DFT results

We ran PBEsol on KInO₂ (R3̄m) (with the lattice vectors of KPrO₂) and found that its calculated smallest direct gap is 1.368 eV. We ran DD-r2SCANH on C₄Cl₃CoO₄Si (R3) and found that its calculated band gap is 7.45 eV. When Cd2Ge3O8 (C2/m) is calculated with PBEsol, the calculated band gap is 1.67 eV. We ran GW (G0W0 from PBEsol) on Tl5Br4I (C2/m) (+1.5% biaxial strain in the (001) plane) and found that its calculated band gap is 2.97 eV. We ran rVV10 on C₃H₆N₈ (P1̄) (biaxially strained by +2% in the (001) plane) (remark: doubtful) and found that its mean electron mass is 4.70 electron masses. When Mg4La2AuAg (Amm2) (+2.4% biaxial strain in the (010) plane) is calculated with r2SCAN, the density of states within about 0.4 eV of the Fermi level is 0.640 states/eV per atom, the energy relative to the unstrained cell is 4.232 meV/atom and the mean in-plane stress, positive in tension is 1.081 GPa. When C₂₀H₂₀S₂ (P1̄) (at 2 GPa) is calculated with r2SCAN+D3(BJ), the longest distance from H to its first shell of neighbours is 1.093 Å and the change in volume is -12.18 %. When tetrataenite (NiFe) (+3% [100] uniaxial strain) is calculated with MACE-MPA-0 (machine-learned potential) (remark: not the ground state), the energy relative to the unstrained cell is 7.169 meV/atom and the uniaxial stress, positive in tension is 6.329 GPa. When La₄CoPdN₄ (Cmmm) is calculated with r2SCAN, the density is 7.335 g/cm³, the mean distance to the nearest neighbour is 2.152 Å, the lattice constant a is 5.313 Å, the lattice constant b is 12.48 Å, the lattice constant c is 5.307 Å and the mean distance from the Co site to its 2 nearest neighbours is 1.837 Å. We ran PBEsol on Rb₂NbBr₂I₄ (C2/m) (+0.5% [100] uniaxial strain) and found that its density of states within about 0.2 eV of the Fermi level is 0.982 states/eV per atom. We ran r2SCAN on ordered TaVSi₂As₁.₅P₀.₅ (I4mm) and found that its density of states within about 0.4 eV of the Fermi level is 0.243 states/eV per atom, its shear modulus (Hill average) is 109.2 GPa, its Young's modulus (Hill average) is 268.8 GPa, its elastic constant C11 is 357.7 GPa, its elastic constant C12 is 52.34 GPa and its elastic constant C13 is 78.60 GPa. We ran SevenNet-l3i5 (machine-learned potential) on CoPd2PtNi4 (P4/mmm) and found that its bulk modulus is 205 GPa. When CdCrRh₂ (P4/mmm) is calculated with HSE06 (remark: doubtful: a missing or small moment may come from starting with too little spin, or none), the energy of formation is 0.17 eV per atom. We ran WC on Cd₂BiCl (R3m) and found that its density of states within about 0.2 eV of the Fermi level is 0.209 states/eV per atom and its mean Fermi velocity is 4.384 10⁵ m/s. When LaSc₂O₄ (Cmcm) is calculated with PBEsol, the lowest optical phonon at the zone centre (negative if imaginary) is 97.98 cm⁻¹. We ran PBEsol+DMFT on Fe₆PtPd (Fm3̄m) (uniaxial strain ∥ [001]: +1.5%, transverse dimensions constant) and found that its largest lasting moment of a d shell in the paramagnet is 2.131 μB and its largest instantaneous moment of a d shell is 2.562 μB. We ran HSE06 on CdMoF₆ (R3̄) (remark: doubtful: it relaxed to a cell whose proportions differ from the given one's by over 8%) and found that its largest spin moment on one atom is 1.289 μB. When RhAl₃ (P6₃/mmc) is calculated with LDA (remark: without LO-TO splitting), the top optical phonon is 392 cm⁻¹. We ran PBEsol on ordered GaTa₀.₂₅Nb₀.₇₅O₄ (C2) (-1.2% [001] uniaxial strain) and found that its mean electron mass is 1.05 electron masses. When Cd₂NiC₁₀N₄O₈H₁₄Cl₄ (P1̄) is calculated with HSE06, the elastic Debye temperature is 270.3 K. We ran PET-OMat-S (machine-learned potential) on Cr₃Se₄ (P1̄) (biaxially strained by -1.5% in the (001) plane) (remark: doubtful) and found that its volume is 19.7 Å³ per atom. We ran r2SCAN on TaMo₃O₈ (R3̄) and found that its net moment is 0.58 μB per atom. When chalcopyrite CuBS₂ (biaxially strained by -1.6% in the (100) plane) is calculated with PET-OMAD-S (machine-learned potential), the energy relative to the unstrained cell is 3.823 meV/atom and the mean in-plane stress, positive in tension is -2.826 GPa. When beta-U₃O₈ is calculated with BEEF-vdW, the largest spin moment on one atom is 0.854 μB. When C40 WAl₂ is calculated with SG4, the volume is 15.1 Å³ per atom. We ran r2SCAN+rVV10 on Zr₂Fe₃Ni (R3̄m) (remark: not the ground state) and found that its energy of formation is -0.19 eV per atom. When BiSeI (P2₁/m) ((100) plane strained biaxially by +1%, remaining dimensions unchanged) is calculated with r2SCAN+D3(BJ), the calculated smallest direct gap is 1.812 eV. Experiment gives BiSeI (Pnma) a smallest direct gap of 1.39 eV (film, room-temperature photoluminescence peak). We ran LDA on BSe (Fmm2) and found that its calculated band gap is 1.69 eV. When RbNaCu4Cl4I2 (Pm) is calculated with r2SCAN, the energy of formation is -1.01 eV per atom. We ran PET-OMAD-S (machine-learned potential) on ordered Mg₀.₅Zn₀.₅Se₀.₅Te₀.₅ (Cc) (remark: without LO-TO splitting) and found that its top optical phonon is 281 cm⁻¹. We ran r2SCAN on ordered AlP₀.₂As₀.₄Sb₀.₄ (I4̄m2) and found that its density is 3.737 g/cm³, its mean distance to the nearest neighbour is 2.497 Å, its lattice constant a is 4.127 Å, its lattice constant c is 29.18 Å and its mean distance from the Al site to its 4 nearest neighbours is 2.530 Å. When Pb3CdSe4 (Amm2) is calculated with GW (G0W0 from HSE06), the onset of strong absorption (10 per μm) is 1.991 eV, the reflectance at 589 nm is 44.65 %, the refractive index at 589 nm is 4.913, the refractive index at 193 nm is 1.109 and the extinction coefficient at 193 nm is 1.917.